Computed values

| Compound | Space group | Case | expt. | Functional | Result |
|---|---|---|---|---|---|
| Zn3Ta2O8 (zinc tantalum oxide) | No. 15 | - | band gap = 4.5 eV (powder, UV-Vis diffuse reflectance) | DD-RSH-CAM with spin-orbit coupling | calculated Eg 6.84 eV |
| Ca16Mg7ReBi16 intermetallic | No. 1 | - | - | r²SCAN+rVV10 | magnetization M 0.00 μB/atom |
| V3MoO6 | R3 | element: Mo | - | PBEsol+U+V | mean Hubbard parameter U from linear-response calculations 4.59 eV; average metal–ligand intersite Hubbard V from linear response 0.99 eV; PBEsol+U+V d-orbital weight at the VBM 61 % |
| distorted perovskite strontium hafnium sulfide | - | - | - | r²SCAN, averaged at 300 K, over all directions | average effective mass of holes 0.68 m₀ |